- RbICl4 (space group I4/mcm): r2SCAN+rVV10 mn* parallel to the (001) plane 1.9 m0, electron effective mass along [001] 0.79 m0
- Pd5Ag2Sn (space group #139): r²SCAN ε2^inter(0.5 eV) 90, ε2^inter(0.75 eV) 93, ε2^inter(1 eV) 64, ε2^inter(1.25 eV) 43, ε2^inter(1.5 eV) 29, ε2^inter(2 eV) 19
- Hg3ZrSe2Cl6 (space group #164): r2SCAN+rVV10 electron effective mass m* 1.10 m0
- Cs3Ti2Cl9 (space group P63/mmc): r2SCAN+U+rVV10 mn* parallel to the (001) plane 40 m0
- CaZn2P2 (space group #164): r²SCAN mean Bader charge on calcium atoms 1.45 e, mean Bader charge on zinc atoms 0.64 e, mean Bader charge on phosphorus atoms -1.36 e
- Ca5Ag2Al (space group I4/mcm): r²SCAN T_lum (film thickness 10 nm) 44 %, width of the hyperbolic region 0.00 eV, mean interband ε″ (800–2500 nm) 38
- Na2BaSnO4 (space group #121): HSE06 theoretical band-gap energy 4.20 eV
- LaAu2Sn3 (space group #12): r²SCAN real part of the dielectric constant at a wavelength of 633 nm -6.7, ε2 at 633 nm 24
- CrWO4 (space group #65): r2SCAN+U shifted to the HSE06 gap RI (long-wavelength limit) 2.46, optical dielectric constant 6.05, refractive index at 589 nm 2.66, birefringence in the long-wavelength limit 0.192, double refraction for 589 nm light 0.173, direct optical absorption onset E_onset at 1 μm⁻¹ 2.17 eV
- Pb4MgSe5 (space group R-3m): r2SCAN+rVV10 shifted to the HSE06 gap RI (long-wavelength limit) 3.71, optical dielectric constant 13.8, refractive index at 589 nm 4.90, birefringence in the long-wavelength limit 0.161, double refraction for 589 nm light 0.344, direct optical absorption onset E_onset at 1 μm⁻¹ 1.54 eV
- Ba2FeInO6 (space group #123): r2SCAN+U ε2^inter(3 eV) 5.9, ε2^inter(5 eV) 0.65
- YSb3O9 (space group #11): r2SCAN + spin-orbit coupling spin-orbit-induced spin splitting in the valence band 0.00 meV, spin-splitting parameter α of the valence band 0.00 eV Å, energy separation of the spin-split conduction bands 0.00 meV, spin-splitting coefficient α for conduction electrons 0.00 eV Å
- CoNi (space group #129): r²SCAN plasma frequency ωp 7.20 eV, Fermi velocity vF (rms) 5.05 ×10⁵ m/s, ρ·λ 6.19 ×10⁻¹⁶ Ω m², lowest free-carrier plasma energy 6.94 eV, maximum plasma frequency 7.33 eV, ρλ product along the best axis 5.74 ×10⁻¹⁶ Ω m²
- ScPtSn (space group P-62m): r²SCAN absorption cross section per unit volume of a small sphere in water from 400 to 700 nm 11 μm²/μm³, absorption cross section per unit volume of a small sphere in water from 700 to 1350 nm 3.8 μm²/μm³
- Y3NiPt2Sn3 (space group #189): r²SCAN zz component of the Sn electric-field-gradient tensor in its principal axis system 8.49 ×10²¹ V/m², EFG asymmetry (Sn) 0.15
- Ba2MgSn6 (space group P-3m1): r²SCAN mean Ba Bader volume 28.7 Å^3, mean Mg Bader volume 8.8 Å^3, mean Sn Bader volume 34.7 Å^3
- GaTe (space group #166): r2SCAN+rVV10 incompressibility 26 GPa [experiment: GaTe (C2/m): bulk modulus 36.1 GPa (high-pressure diffraction)]
- Cr2CoIr9 (space group #123): r²SCAN net spin moment 0.02 μB per atom
- La2HfO5 (space group C2/c): r²SCAN rigidity modulus 63.4 GPa, E 166 GPa, Poisson ratio 0.31, ρ 7.31 g/cm3, K 145 GPa, universal anisotropic index 0.61
- LuScCCl2 (space group P3m1): r2SCAN+rVV10 formation energy relative to the convex hull 9 meV/atom, E_coh 5.70 eV per atom, ρ 5.28 g/cm3
- Y2Ni3IrSi4 (space group #115): r²SCAN absorption cross section per unit volume of a small sphere in water from 400 to 700 nm 17 μm²/μm³, absorption cross section per unit volume of a small sphere in water from 700 to 1350 nm 6.8 μm²/μm³
- CeBi2NpO8 (space group P-1): r²SCAN effective valence band density of states (300 K) 1.3e+20 cm^-3, energy separation to the next valence band of the same spin 0.11 eV, energy separation between the spin-up and spin-down valence-band maxima 0.04 eV
- RbNp2Br7 (space group Cmmm): r2SCAN+rVV10 formation energy relative to the convex hull 70 meV/atom, E_coh 4.01 eV per atom, ρ 5.14 g/cm3, formation energy with SOC -1.860 eV per atom
- C22H28I2N4O2PtS2 (space group #2): r2SCAN+rVV10 shifted to the HSE06 gap direct optical absorption onset E_onset at 1 μm⁻¹ 3.32 eV, theoretical absorption threshold measured from the band-gap energy 0.06 eV, direct optical absorption onset E_onset at 10 μm⁻¹ 3.54 eV, coefficient of direct absorption for 589 nm light 0.00 per μm, ideal PCE at 0.5 μm absorber thickness (direct transitions only) 2.1 %
- Na3NdEr2Se6 (space group #12): r2SCAN+rVV10 nearest-neighbour bond length d(Er–Se) 2.84 Å, nearest-neighbour bond length d(Na–Se) 2.94 Å, nearest-neighbour bond length d(Nd–Se) 2.94 Å
- Zn2MnWN4 (space group #121): r²SCAN zz component of the Zn electric-field-gradient tensor in its principal axis system -0.47 ×10²¹ V/m², EFG asymmetry (Zn) 0.21, modulus of the zinc nuclear quadrupole coupling e²Qq/h 1.40 MHz, highest NQR transition frequency for Zn 0.415 MHz, zz component of the Mn electric-field-gradient tensor in its principal axis system 4.26 ×10²¹ V/m², EFG asymmetry (Mn) 0.06
- Cs2UO2Se2 (space group C2/m): HSE06 theoretical direct gap Eg^dir 2.36 eV, theoretical band gap in the presence of spin-orbit coupling 1.98 eV, theoretical smallest same-k valence-to-conduction gap with SOC 2.01 eV
- Cs2S2 (space group #71): r2SCAN+rVV10 shifted to the HSE06 gap refractive index along the a axis at 589 nm 1.79, index of refraction for b-polarized light (589 nm) 1.98, index of refraction along c at a wavelength of 589 nm 1.78
- CdIn2Te4 (space group I-42m): r2SCAN + spin-orbit coupling Eg (r2SCAN+SOC) 0.79 eV [experiment: CdIn2Te4 (I-4): band gap 1.15 eV (293 K, indirect, unpolarized, optical absorption)]
- Na2PbPuSe4 (space group #10): r2SCAN+rVV10 electron effective mass m* 28.00 m0
- Cs3TiBr6 (space group #15): HSE06 theoretical direct gap Eg^dir 2.73 eV
- KCaLaCl6 (space group #163): r2SCAN+rVV10 zz component of the K electric-field-gradient tensor in its principal axis system 0.43 ×10²¹ V/m², EFG asymmetry (K) 0.00, modulus of the potassium nuclear quadrupole coupling e²Qq/h 0.628 MHz, highest NQR transition frequency for K 0.314 MHz, zz component of the Ca electric-field-gradient tensor in its principal axis system 0.40 ×10²¹ V/m², EFG asymmetry (Ca) 0.00